First-principles data

Formula; Space group; System; observed; Functional; Result
C18H12P4; P-1; at 2 GPa; -; rev-vdW-DF2; harmonic mean of the directional hole effective masses 0.762 m_e
Fe₅CoSi₂ (iron cobalt silicide); P4̄m2, #115; -; -; PBEsol; volume per atom 10.5 Å³ per atom
C3H20Cl2N2O5Pt; P-1; at 0.5 GPa; -; LDA; theoretical minimum direct band gap 1.916 eV
VSnNbS₆ (vanadium tin niobium sulfide); R3, #146; -; -; HSE06+D3(BJ); magnetic moment per atom 0.12 μ_B/atom
Hf₈SiC₃; R3̄m, #166; -; -; PBEsol; electronic DOS in a window of about ±0.4 eV centered on the Fermi energy 0.498 states/eV per atom
intermetallic InY₂Pd₃; P4/mmm, #123; -; -; LDA; formation energy from the elements -0.78 eV per atom
intermetallic NbCo; Pmma, #51; -; -; r2SCAN; theoretical band gap 0.00 eV
intermetallic Co₂WAl₃; P4̄m2, #115; -; -; HSE06; electronic DOS in a window of about ±0.2 eV centered on the Fermi energy 0.603 states/eV per atom
Mg3STe2; Imm2; -; -; HSE06; theoretical band gap 2.84 eV
Mg₄SeSTe₂; Ama2, #40; -; -; evGW@r²SCAN; theoretical band gap 3.67 eV
intermetallic Ti₄Ag₃Au₅; I4mm, #107; I4mm ordering, 30% unlike pairs; -; PBEsol; formation energy from the elements -0.16 eV per atom
rhombohedral graphite (carbon); R3̄m, #166; +0.5% [112̄0] uniaxial strain; -; r²SCAN+rVV10; "E_strained − E_unstrained 0.681 meV/atom; axial stress under uniaxial loading (tensile positive) 5.276 GPa"
Rb₆O₂ClBr; Cmmm, #65; -; -; PBEsol; "isotropic shear modulus μ (Hill approximation) 9.05 GPa; isotropic Young's modulus in the Voigt–Reuss–Hill (VRH) scheme 23.37 GPa; isotropic Poisson ratio (VRH) 0.291; speed of sound (longitudinal, polycrystalline) 2.962 km/s; polycrystalline transverse sound velocity 1.607 km/s"
VReSe₄ (vanadium rhenium selenide); Cm, #8; at 6 GPa; -; LDA; electronic DOS in a window of about ±0.2 eV centered on the Fermi energy 0.396 states/eV per atom
rock-salt CdS; Fm-3m; -1.5% biaxial strain in the (110) plane; unstrained CdS (F-43m): volume = 24.81 Å³/atom (diffraction); HSE06; volume per atom 20.0 Å³ per atom
SnSi₄ (tin silicide); I4̄m2, #119; -; -; PET-MAD-S 1.6 (machine-learned potential); volume per atom 22.8 Å³ per atom
intermetallic RuPtCoAl₃; P4mm, #99; ε_biax = +3% in the (001) plane, all other strains zero; -; PBEsol; "mean distance to the closest neighbouring atom 2.578 angstrom; shortest center-to-vertex distance in the Co coordination polyhedron 2.530 angstrom; first-shell Co bond distance (max.) 3.077 angstrom"
Ag₂CdGeTe₄; I4̄2m, #121; -; -; r2SCAN; "a-axis lattice constant 6.362 angstrom; c-axis length 12.74 angstrom; density 5.869 g cm⁻³; mean distance to the closest neighbouring atom 2.693 angstrom; shortest center-to-vertex distance in the Te coordination polyhedron 2.627 angstrom; first-shell Te bond distance (max.) 2.878 angstrom"
Co6Al; R-3; -; -; PBEsol+DMFT; "maximum long-time d-shell magnetic moment in the paramagnetic phase 1.065 μ_B; largest unscreened (instantaneous) d-shell local moment 1.670 μ_B; effective mass enhancement 3.439"
intermetallic Zr₂FeRh; Fm3̄m, #225; -; -; r2SCAN; magnetic moment per atom 0.27 μ_B/atom
Ca2CuF8; C2/m; -; -; SevenNet-l3i5 (machine-learned potential); formation energy from the elements -2.68 eV per atom
Ag₄WO₅ (silver tungsten oxide); I4/m, #87; (001) in-plane biaxial strain of -2%; -; r2SCAN; "a-axis lattice constant 8.336 angstrom; c-axis length 3.856 angstrom; density 8.618 g cm⁻³; mean distance to the closest neighbouring atom 2.069 angstrom; shortest center-to-vertex distance in the O coordination polyhedron 1.923 angstrom; first-shell O bond distance (max.) 1.928 angstrom"
C₁₀H₁₄FeN₄O₁₂; P1̄, #2; at 8 GPa; -; PBEsol+DMFT; "maximum long-time d-shell magnetic moment in the paramagnetic phase 3.840 μ_B; largest unscreened (instantaneous) d-shell local moment 3.868 μ_B"
Zr3PtNiZnAl3; P-6; -; -; mBEEF; volume per atom 16.8 Å³ per atom